Simulation summary

Calculations on a sheet of SnGeS2 (on the lattice of SnGeSe2) with r2SCAN meta-GGA (remark: doubtful) yield an ionization energy of 5.6 eV.
Calculations on ordered In0.75Ga0.25As0.5Sb0.5 (R3m, no. 160) (ε_[11-20] = +1%, uniaxial) with PET-OMat-S (machine-learned potential) yield an energy relative to the unstrained cell of 0.508 meV/atom and a uniaxial stress, positive in tension of 0.540 GPa.
With rev-vdW-DF2, we obtain for TaMoS3Se (P3m1, no. 156) (ε_[1-100] = -1%, uniaxial) a mean transverse strain of 0.221 %.
Calculations on LuAuSn (P6_3mc, no. 186) (1.5 GPa) with TPSS yield a density of states at the Fermi level of 0.152 states/eV per atom.
With LDA (VWN), we obtain for TiSe2 (P-3m1, no. 164) (at the lattice parameters of SnSe2) a mean Fermi velocity of 2.014 10⁵ m/s.
Calculations on ordered Hf0.25Zr0.5Ti0.25Se2 (P-4m2, no. 115) with r2SCAN meta-GGA (remark: doubtful: it includes the strain energy of another functional's geometry) yield an energy of formation of -1.2 eV/atom.
With PBE0, we obtain for La3Ti2N3O4 (I-4m2, no. 119) (ε_biax = -4.5% in the (001) plane, all other strains zero) a computed band gap of 3.1 eV.
With DFT (PBEsol), we obtain for Ni2AuSn (Cmcm, no. 63) (+2.4% equibiaxial strain in (001)) a density of states within about 0.2 eV of the Fermi level of 0.557 states/eV per atom, an energy relative to the unstrained cell of 10.38 meV/atom and a mean in-plane stress, positive in tension of 4.631 GPa.
Calculations on ZnLa2P2Te (P-6m2, no. 187) (-0.75% equibiaxial strain in (0001)) with DFT (PBE) yield a volume of 33 Å³/atom.
With DFT (PBE), we obtain for Co2Si (Pnma) (spins alternating (010) planes) a net moment of 0.0 μB/atom.
With Tersoff (force field), we obtain for 39R-SiC (ε_[0001] = +2.25%, uniaxial) a volume of 11 Å³/atom. Measurements on unstrained SiC (P3m1) find a volume of 10.35 Å³/atom (diffraction).
Calculations on CuZn (R-3m, no. 166) (+1.5% equibiaxial strain in (0001)) with PW91 yield a computed band gap of 0.0 eV. In the lab, unstrained CuZn (Pm-3m) shows a band gap of 0 eV (metallic, no gap).